DFT-PBEsol run on NaTa3N5 (space group Cmcm), compare: mixture finished: PBEsol equilibrium volume = 11.62 Å3/atom, E_form at the PBEsol level = -1.071 eV atom⁻¹; vs experiment: volume = 11.69 Å³/atom (diffraction)